When unstrained NiSi (Pnma) is measured, the volume is 12.10 Å³/atom (diffraction). When orthorhombic NiSi (nickel monosilicide) (Pmmn) (+1% uniaxial strain along [010]) is calculated with PET-OMat-S (machine-learned potential), the mean atomic volume is 11.6 A^3/atom.
We ran DFT-PBE on orthorhombic Co2 Cu1 Ge2 (Pmma) (+1.6% biaxial strain in the (100) plane) and found that its mean atomic volume is 13.2 A^3/atom.
Experimentally, Al2SiO5 (Pnma) has a volume of 10.38 Å³/atom (298 K, diffraction). When sillimanite (Al₂SiO₅) (Pnma) is calculated with rigid-ion Morse (force field), the mean atomic volume is 10.0 A^3/atom.
We ran DFT (LDA) on tetragonal K1 La1 O6 Sn2 (P4/mmm) (+1% biaxial strain in the (110) plane) and found that its mean atomic volume is 13.2 A^3/atom.
In the lab, NbC (Fm-3m) shows a volume of 11.16 Å³/atom (diffraction). When rock-salt niobium carbide (Fm3̄m) is calculated with r²SCAN+rVV10, the mean atomic volume is 11.4 A^3/atom.
When cubic perovskite CsCdF3 (Pm-3m) is calculated with DFT (r2SCAN), the mean atomic volume is 18.1 A^3/atom.
We ran AM05 on Sn2SiGeO8 (Pmmm) and found that its mean atomic volume is 10.8 A^3/atom.
When monoclinic O5 Sn1 W1 (Pm) (-0.5% biaxial strain in the (001) plane) is calculated with DFT-PBEsol, the mean atomic volume is 13.5 A^3/atom.
When monoclinic F2 O9 Sn2 V4 (C2/m) is calculated with PBE+U, the mean atomic volume is 12.7 A^3/atom.
As measured, K2Te (Fm-3m) at ambient pressure has a volume of 45.15 Å³/atom (diffraction). When antifluorite potassium telluride (at 2 GPa) is calculated with DFT-PBEsol, the mean atomic volume is 39.7 A^3/atom.
We ran SevenNet-l3i5 (machine-learned potential) on rhombohedral C1 Li6 Se1 (R3̄m) and found that its mean atomic volume is 11.8 A^3/atom.
When CuLuF4 (Cmmm) (at 1 GPa) is calculated with CHGNet 0.3.0 (machine-learned potential), the mean atomic volume is 15.3 A^3/atom.